{"formula": "Zr3NbAl2C2", "sg": "P3m1, no. 156", "case": "+2% biaxial strain in (0001), no Poisson relaxation", "xc": "DFT-r2SCAN", "density of electronic states g(E) within roughly 0.2 eV on either side of the Fermi level [states/eV per atom]": 0.364, "strain energy [meV per atom]": 13.33, "average in-plane stress (σxx + σyy)/2 (tensile > 0) [GPa]": 6.243}
{"formula": "YP", "sg": "Cmcm, no. 63", "xc": "rMS-RPBEl", "density of electronic states g(E) within roughly 0.2 eV on either side of the Fermi level [states/eV per atom]": 0.065}
{"formula": "α-KrF2", "xc": "vdW-DF2", "effective mass of electrons [m₀]": 1.16}
{"formula": "B2 CoSi", "xc": "DFT-HSE06", "cell volume per atom [Å³/atom]": 10.5}
{"formula": "ZrMn2Zn3", "sg": "P4/mmm, no. 123", "case": "(001) biaxial strain, ε = -3%", "xc": "SCAN", "magnetization M [μ_B/atom]": 0.00}
{"formula": "LiIrS2", "sg": "P-3m1", "xc": "r2SCAN+D3(BJ)", "cell volume per atom [Å³/atom]": 15.5}
{"formula": "Sr4Pd2Au", "sg": "R-3m", "case": "R-3m order with 50% unlike pairs", "xc": "DFT-r2SCAN", "cell volume per atom [Å³/atom]": 30.3}
{"formula": "NpCo2", "sg": "Fd-3m", "xc": "DFT-r2SCAN", "cell volume per atom [Å³/atom]": 13.0, "measured": "volume 14.56 Å³/atom (diffraction)"}
{"formula": "Pb3BiO6", "sg": "R-3, no. 148", "xc": "SCAN", "density of electronic states g(E) within roughly 0.2 eV on either side of the Fermi level [states/eV per atom]": 0.112}
{"formula": "RuGaF6", "sg": "R-3, no. 148", "xc": "HSE03", "maximum atom-resolved spin moment [Bohr magnetons]": 0.897}
{"formula": "BaPb2Te3", "sg": "P-3m1, no. 164", "xc": "PET-MAD-S 1.6 (machine-learned potential)", "single-crystal elastic constant C44 [GPa]": 32.75, "VRH Poisson's ratio": 0.266, "vL (polycrystal) [km/s]": 3.040, "polycrystalline transverse sound velocity [km/s]": 1.718, "Debye temperature from elastic wave velocities [K]": 169.7}
{"formula": "Ca4Cu8PbGeAs6", "sg": "I-42m, no. 121", "xc": "DFT-PBEsol", "density of electronic states g(E) within roughly 0.4 eV on either side of the Fermi level [states/eV per atom]": 0.270}
{"formula": "C6H16CoN10O8", "sg": "P-1, no. 2", "case": "+3.6% biaxial strain in (001), no Poisson relaxation", "xc": "optPBE-vdW", "calculated band-gap energy [eV]": 0.84}
{"formula": "BiScCl6", "sg": "R-3, no. 148", "xc": "DFT-PBEsol", "heat of formation [eV atom⁻¹]": -1.59}
{"formula": "La2AsN", "sg": "R-3m, no. 166", "xc": "DFT-PBEsol", "cell volume per atom [Å³/atom]": 22.8}
{"formula": "Sr2CdSeO6", "sg": "Fm-3m, no. 225", "case": "lattice fixed to that of Ba2CdSeO6", "xc": "BEEF-vdW", "shear modulus (VRH average) [GPa]": 27.34, "Hill-averaged Young's modulus [GPa]": 73.81, "single-crystal elastic constant C11 [GPa]": 150.8, "single-crystal elastic constant C12 [GPa]": 47.60, "single-crystal elastic constant C44 [GPa]": 17.35, "VRH Poisson's ratio": 0.350}
{"formula": "MoZn", "sg": "I4/mmm, no. 139", "case": "(100) biaxial strain, ε = -2%", "xc": "DFT-r2SCAN", "density of electronic states g(E) within roughly 0.2 eV on either side of the Fermi level [states/eV per atom]": 0.340, "strain energy [meV per atom]": 13.03, "average in-plane stress (σxx + σyy)/2 (tensile > 0) [GPa]": -7.289}
{"formula": "KLuO2", "sg": "P63/mmc, no. 194", "case": "pressurized to 5 GPa", "xc": "DFT-HSE06", "lattice parameter along the a axis [Å]": 3.344, "lattice constant c [Å]": 12.17, "mass per unit volume [g/cm³]": 6.933, "mean nearest-neighbour (NN) spacing [Å]": 2.360, "shortest K–X distance (X in the first shell) [Å]": 2.709, "longest center-to-vertex distance in the K coordination polyhedron [Å]": 2.709}
{"formula": "LaCe2In2", "sg": "Imm2, no. 44", "case": "+0.8% uniaxial strain parallel to [100]", "xc": "DFT-r2SCAN", "magnetization M [μ_B/atom]": 0.38}
{"formula": "Nb5Te4", "sg": "I4/m, no. 87", "case": "+2% uniaxial strain parallel to [001]", "xc": "DFT-PBEsol", "cell volume per atom [Å³/atom]": 21.3, "measured": "unstrained Nb5Te4 (I4/m): volume 21.63 Å³/atom (diffraction)"}
{"formula": "MgCdY6Sn4", "sg": "P4/mmm, no. 123", "xc": "DFT-PBEsol", "remark": "doubtful: the cell is unstable against strain in DFT", "single-crystal elastic constant C11 [GPa]": 43.14, "single-crystal elastic constant C12 [GPa]": 83.37, "single-crystal elastic constant C13 [GPa]": 56.88, "single-crystal elastic constant C33 [GPa]": 75.92, "single-crystal elastic constant C44 [GPa]": 4.23}
{"formula": "Ca2HfS4", "sg": "Pbam, no. 55", "xc": "mBEEF", "orientationally averaged effective hole mass (harmonic average) [m₀]": 0.752}
{"formula": "YLuAl2O6", "sg": "P4/mmm", "case": "on the lattice of LaLuAl2O6", "xc": "DFT-HSE06", "calculated band-gap energy [eV]": 4.43}
{"formula": "BaRu2Ge2", "sg": "Fddd, no. 70", "case": "pressurized to 3 GPa", "xc": "SevenNet-l3i5 (machine-learned potential)", "cell volume per atom [Å³/atom]": 21.3}